{"compound": "Li₂TlPO₄", "space_group": "I4̄2m", "system": "uniaxial strain ε = -1.5% along [100]", "method": "DFT (PBEsol)", "remark": "without LO-TO splitting", "highest Γ-point phonon frequency [1/cm]": 957}
{"compound": "ordered Hg₀.₅Zn₀.₅Te", "space_group": "I4̄2d", "method": "DFT (PBEsol)", "remark": "without LO-TO splitting", "highest Γ-point phonon frequency [1/cm]": 183}
{"compound": "ZrWSe2Te2", "space_group": "P2/m", "method": "rVV10", "lowest zone-centre optic mode frequency (negative when imaginary) [1/cm]": 51.20}
{"compound": "ZrTaMo₂Ge₂", "space_group": "P4mm", "method": "r2SCAN-L", "formation enthalpy [eV/atom]": -0.30}
{"compound": "Hf₂MoSiC₄", "space_group": "P3m1", "system": "+2.25% strain along [11̄00], no Poisson relaxation", "method": "r2SCAN-L", "calculated band gap [eV]": 0.00}
{"compound": "Y₃InN", "space_group": "Pm3̄m", "method": "DFT (PBEsol)", "directionally averaged bare plasma frequency [eV]": 3.159, "direction-averaged resistivity scaling figure of merit (ρ_0λ) [10⁻¹⁶ Ω m²]": 22.76, "isotropic Poisson ratio (VRH)": 0.202, "longitudinal sound velocity v_l (polycrystalline) [km s⁻¹]": 5.554, "aggregate shear-wave velocity V_S [km s⁻¹]": 3.393, "Debye temperature Θ_D from the average sound velocity [K]": 400.6}
{"compound": "AuInSSe", "space_group": "I212121", "method": "SevenNet-0 (machine-learned potential)", "formation enthalpy [eV/atom]": -0.30}
{"compound": "MgAgAs", "space_group": "P4/nmm", "system": "with the lattice vectors of MgAgSb", "method": "DFT (PBEsol)", "remark": "without LO-TO splitting", "highest Γ-point phonon frequency [1/cm]": 194}
{"compound": "TePI", "space_group": "P3m1", "method": "DFT-LDA", "highest Γ-point phonon frequency of the simulation cell [1/cm]": 317.6}
{"compound": "ordered Mg₀.₆Zn₀.₄O", "space_group": "Immm", "method": "hybrid DFT (HSE06)", "calculated lowest direct band-gap energy E_dir [eV]": 4.840}
{"compound": "ZrTaTi2", "space_group": "Fm-3m", "method": "PBEsol+DMFT", "largest lasting magnetic moment of any d shell in the paramagnetic regime [μ_B]": 0.384, "maximum short-time (τ = 0) d-shell moment [μ_B]": 1.678, "m*/m_band": 1.214}
{"compound": "Ta₂Nb₃VC₆", "space_group": "P3m1", "method": "DFT (PBEsol)", "mean atomic volume [Å³/atom]": 10.6}
{"compound": "ordered Mg₀.₂₅Zn₀.₇₅S₀.₅Se₀.₅", "space_group": "Amm2", "method": "DFT (PBEsol)", "remark": "without LO-TO splitting", "highest Γ-point phonon frequency [1/cm]": 353}
{"compound": "MgCdSSe", "space_group": "Pmm2", "method": "DFT (r2SCAN)", "lowest zone-centre optic mode frequency (negative when imaginary) [1/cm]": 66.43, "directionally averaged lattice thermal conductivity κ_L at 300 K [W m⁻¹ K⁻¹]": 9.772, "Tr(κ_L)/3 at 300 K with zero isotopic mass variance [W m⁻¹ K⁻¹]": 10.16}
{"compound": "LaNi₂As₂", "space_group": "P3̄m1", "system": "with the lattice vectors of SrNi₂As₂", "method": "DFT (PBEsol)", "ρ(300 K) [micro-ohm cm]": 22.0}
{"compound": "In₄Al₃PAs₆", "space_group": "R3m", "method": "evGW0@r2SCAN", "calculated lowest direct band-gap energy E_dir [eV]": 1.279}
{"compound": "NiC₂N₂SeS", "space_group": "Cm", "system": "uniaxial strain ε = +1.5% along [010]", "method": "HISS", "magnetic moment [μB per atom]": 0.29}
{"compound": "VPbO₂", "space_group": "R3̄m", "system": "+2% strain along [112̄0], no Poisson relaxation", "method": "DFT (PBEsol)", "magnetic moment [μB per atom]": 0.45}
{"compound": "ordered Mg₀.₅Cd₀.₅HOCl", "space_group": "P3m1", "method": "hybrid DFT (HSE06)", "lowest zone-centre optic mode frequency (negative when imaginary) [1/cm]": 26.34}
{"compound": "ordered Mg₀.₂Cd₀.₈Se₀.₄Te₀.₆", "space_group": "R3m", "system": "at 6 GPa", "method": "hybrid DFT (HSE06)", "calculated band gap [eV]": 1.39}
{"compound": "In3Ga2Al2P7", "space_group": "I-4m2", "method": "DFT (PBEsol)", "remark": "without LO-TO splitting", "highest Γ-point phonon frequency [1/cm]": 441}
{"compound": "Mg₂IrAl₃", "space_group": "P6₃/mmc", "method": "DFT (r2SCAN)", "formation enthalpy [eV/atom]": -0.48}
{"compound": "Li", "space_group": "Im3̄m", "system": "uniaxial strain ε = +1.2% along [001]", "method": "WC", "DOS within ~0.2 eV of E_F [states/eV per atom]": 0.483, "⟨v_F⟩ [10⁵ m/s]": 8.431, "directionally averaged bare plasma frequency [eV]": 6.653, "ħω_p,ab [eV]": 6.657, "c-axis Drude plasma frequency [eV]": 6.645, "direction-averaged resistivity scaling figure of merit (ρ_0λ) [10⁻¹⁶ Ω m²]": 9.642, "expt.": "unstrained Li (Im-3m): plasma energy 6.4 eV (by fitting optical data), plasma energy 6.4 eV (Drude fit to optical data)"}
{"compound": "BaCuZnAl", "space_group": "R3m", "method": "DFT (PBEsol)", "remark": "without LO-TO splitting", "highest Γ-point phonon frequency [1/cm]": 311}
{"compound": "BeCu₂GeSe₂S₂", "space_group": "C2", "method": "PET-OMAD-S (machine-learned potential)", "highest Γ-point phonon frequency of the simulation cell [1/cm]": 534.4, "mixing energy relative to BeCu₂GeS₄ and BeCu₂GeSe₄ in the I4̄2m structure [meV per atom]": 3.773}
{"compound": "VZn₃", "space_group": "Pm3̄m", "method": "DFT-LDA", "mean atomic volume [Å³/atom]": 12.8, "expt.": "volume 14.24 Å³/atom (diffraction)"}
{"compound": "WZ InP", "system": "uniaxial strain ε = +0.75% along [11̄00]", "method": "GFN1-xTB (tight binding)", "total energy per atom referenced to zero strain [meV per atom]": 0.319, "uniaxial stress σ (positive in tension) [GPa]": 0.542}
{"compound": "ScIn2N3", "space_group": "P-3m1", "system": "-2.25% biaxial strain in the (0001) plane", "method": "r2SCAN+rVV10", "mean atomic volume [Å³/atom]": 11.8}
{"compound": "ordered Zn₀.₄Hg₀.₆Te", "space_group": "I4̄m2", "method": "SevenNet-l3i5 (machine-learned potential)", "remark": "without LO-TO splitting", "highest Γ-point phonon frequency [1/cm]": 165}
{"compound": "β-TeO₃", "method": "DFT (r2SCAN)", "C44 [GPa]": 186.4, "isotropic Poisson ratio (VRH)": 0.119, "longitudinal sound velocity v_l (polycrystalline) [km s⁻¹]": 6.541, "aggregate shear-wave velocity V_S [km s⁻¹]": 4.303, "Debye temperature Θ_D from the average sound velocity [K]": 621.8}
{"compound": "Sc2SbP", "space_group": "P63/mmc", "method": "DFT (r2SCAN)", "mean atomic volume [Å³/atom]": 22.0}
{"compound": "AlB₃N₄", "space_group": "P4̄m2", "system": "uniaxial strain ε = +3% along [110]", "method": "DD-RSH-CAM", "calculated lowest direct band-gap energy E_dir [eV]": 5.478}